| compound | space group | functional | result | measured |
|---|---|---|---|---|
| Na2LiAlH6 | Fm-3m | r2SCAN meta-GGA | volume 9.7 Å³/atom | - |
| monoclinic ScLiCl3 | C2/c | r2SCAN meta-GGA | net magnetic moment 0.00 μB/atom | - |
| RbMnTe2 | I-4m2 | r2SCAN+rVV10 | density 4.76 g/cm³; energy above competing phases 138 meV/atom; cohesive energy 3.06 eV/atom; states at Fermi level 0.38 per eV per atom | - |
| tetragonal Co2YB2C | I4/mmm | r2SCAN meta-GGA | volume 10.7 Å³/atom | - |
| CsTlO2 | P63/mmc | DD-r2SCANH with spin-orbit coupling | calculated band gap 2.74 eV | - |
| ZnGa2GeN4 | I-4 | DD-r2SCANH with spin-orbit coupling | calculated band gap 3.35 eV | ZnGa2GeN4 (alloy, P63mc): band gap = 3.02 eV |
| monoclinic RbSi3As3 | P2/m | r2SCAN meta-GGA | shear modulus 19 GPa; Young's modulus 48 GPa | - |
| LiIn2 | P63/mmc | r2SCAN meta-GGA | density 5.43 g/cm³; energy above competing phases 30 meV/atom; cohesive energy 2.35 eV/atom; states at Fermi level 0.35 per eV per atom | - |